Calculations on ordered Ge₁.₅Sn₁.₅N₄ (P6̄, No. 174) with optB86b-vdW (remark: doubtful) yield a hole effective mass (harmonic mean over directions) of 1.894 mₑ. With rev-vdW-DF2, we obtain for S substituting for Br in CrAsBr (P3m1) (1 in 9) a substitution energy of 0.13 eV. With GGA-PBEsol, we obtain for Fe₂Pt₃Ni₃ (Pmm2, No. 25) an enthalpy of formation of -0.14 eV atom⁻¹. Calculations on monoclinic InGaO₃ (C2/m, No. 12) with GGA-PBEsol yield an atomic volume of 12.4 Å³ per atom. In experiments on InGaO3 (P63/mmc), the volume is 11.42 Å³/atom (diffraction). Calculations on a neutral S vacancy (next to 2 Ge and 1 Sn) in SnGeS3Se (C2/m) (24-atom cell, from the pure elements) with PET-OMAD-S+D3(BJ) (machine-learned potential) yield an E_form of 1.69 eV. Calculations on a Ni atom occupying an Ir lattice site (NiIr) in gamma-Ir₂Zn₁₁ (1 in 4) with GGA-PBE yield an electronic DOS in a window of about ±0.4 eV centered on the Fermi energy of 0.253 states/eV per atom. With MACE-MPA-0 (machine-learned potential), we obtain for Co₂PdNi (R3̄m, No. 166) a bulk modulus of 185 GPa. Calculations on TaNbP2 (Cm) with GGA-PBEsol yield a lattice parameter a of 11.77 angstrom, a b-axis lattice constant of 3.310 angstrom, a lattice parameter c of 6.637 angstrom, a volumetric mass density of 8.990 g/cm³, a ⟨dNN⟩ of 2.515 angstrom and a lattice parameter β (conventional cell) of 106.4 degrees. With rev-vdW-DF2, we obtain for Fe2SSe (P4mm) an electronic DOS in a window of about ±0.2 eV centered on the Fermi energy of 0.632 states/eV per atom, a Fermi-surface average of vF of 2.733 10⁵ m/s, a Voigt–Reuss–Hill shear modulus of 27.66 GPa, a VRH Young's modulus of 69.20 GPa, a single-crystal elastic constant C11 of 132.1 GPa and a single-crystal elastic constant C12 of 72.46 GPa. Calculations on tetradymite-type Sb₂SeTe₂ with r²SCAN (remark: doubtful: it includes the strain energy of another functional's geometry) yield an enthalpy of formation of -0.18 eV atom⁻¹. With GGA-PBEsol, we obtain for the (100) LiIr₃ surface (Imm2, No. 44) (5.3 Å film) a work function of 4.49 eV. With revPBE, we obtain for L10 NiPt (P4/mmm) an electronic DOS in a window of about ±0.2 eV centered on the Fermi energy of 1.406 states/eV per atom, a Fermi-surface average of vF of 3.213 10⁵ m/s, a spin polarization near EF of -58.76 % and a largest local magnetic moment (spin contribution) of 0.770 μB. Experimentally, Ni0.5Pt0.5 (alloy, Fm-3m) has an ordered moment of 0.28 μB (for Ni, magnetic diffuse neutron scattering). With r²SCAN, we obtain for Hf₂Zr₂NbC₃N₂ (Imm2, No. 44) an atomic volume of 12.1 Å³ per atom. With GGA-PBE, we obtain for the (010) ordered TiSi₀.₅Ge₀.₅ surface (C2/m, No. 12) (5.5 Å film) a surface energy σ of 1.63 J/m^2. Calculations on Ta3NbN4O4 (Cm) with r²SCAN yield a lattice parameter a of 13.07 angstrom, a b-axis lattice constant of 3.862 angstrom, a lattice parameter c of 6.740 angstrom and a lattice parameter β (conventional cell) of 107.7 degrees. With GGA-PBE, we obtain for the (10-10) surface of CoF3 (R-3c) (4.4 Å film) (remark: not the ground state) a surface energy σ of 0.12 J/m^2. With GGA-PBEsol, we obtain for the (101̄0) wurtzite InN surface (9.2 Å film) a VBM depth below vacuum of 5.19 eV. Calculations on a neutral S vacancy defect (VS) (site 1 of 4) in NbWS₄ (R3m, No. 160) (24-atom cell) with PBE+D3(BJ) yield an electronic DOS in a window of about ±0.4 eV centered on the Fermi energy of 0.413 states/eV per atom. Calculations on the (110) TiSnS₄ surface (Imma, No. 74) (7.6 Å film) with GGA-PBEsol yield an electron affinity χ of 5.73 eV. With r²SCAN, we obtain for the (110) MnFe surface (Pm3̄m, No. 221) (3.9 Å film) (remark: doubtful: it includes the strain energy of another functional's geometry) a surface energy σ of 2.02 J/m^2. Calculations on a N atom occupying an O lattice site (NO) (next to 2 Ge and 1 Sn) in ZrSnGeSiO₈ (Pm, No. 6) (12.5% N) with AM05 yield a total spin magnetic moment of the cell of 1 μB and a largest local magnetic moment (spin contribution) of 0.424 μB. Calculations on a Ge atom occupying a Si lattice site (GeSi) in MoSiAs (P4/nmm, No. 129) (1 in 8) with PET-OMAD-S (machine-learned potential) yield a substitution energy of 0.54 eV. Calculations on the (101̄0) cinnabar-type HgSe surface (P3₁21, No. 152) (6.2 Å film) with r²SCAN yield a calculated band gap of 1.28 eV. As measured, bulk HgSe (F-43m) has a band gap of 0.0 eV (zero-gap material). With r²SCAN, we obtain for P on a lattice site (PGe) (site 1 of 2) in ST12 Ge (1 in 24) (remark: doubtful: it includes the strain energy of another functional's geometry) a substitution energy of 0.56 eV. Calculations on the (110) Ti₂MoAl surface (Fm3̄m, No. 225) (11.1 Å film) with DFT-LDA yield a calculated band gap of 0.00 eV. Calculations on a sheet of CdCl2-type CoCl₂ (R3̄m, No. 166) (4 layers) with LAK yield a largest local magnetic moment (spin contribution) of 2.667 μB. With DFT-LDA, we obtain for SnSi₂O₆ (C222, No. 21) (remark: doubtful: it includes the strain energy of another functional's geometry) a formation energy referenced to the P6422 phases of SiO₂ and SnO₂ of 0.306 meV atom⁻¹. Calculations on a sheet of WSSe (P3̄m1, No. 164) (3 layers) with optB88-vdW (remark: doubtful) yield a VBM depth below vacuum of 5.43 eV. Calculations on ordered GaSe₀.₂₅S₀.₇₅ (P3m1, No. 156) with PBE+D3(BJ) yield a lattice parameter a of 3.650 angstrom and a lattice parameter c of 15.59 angstrom. Calculations on LiAlS2 (R3m) with GGA-PBEsol yield a calculated widest band gap in the vicinity of the Fermi level of 1.492 eV and a calculated energy of the lowest unoccupied state relative to the highest occupied state of 1.492 eV. With WC, we obtain for ordered Al₀.₅In₀.₅P (P4̄m2, No. 115) an average electron effective mass of 0.33 mₑ. With r²SCAN, we obtain for a (110) film of TiAl (about 8 Å thick ({100} on the underlying cubic axes), with Ga for the outermost Al) (remark: doubtful) a work function of 4.02 eV.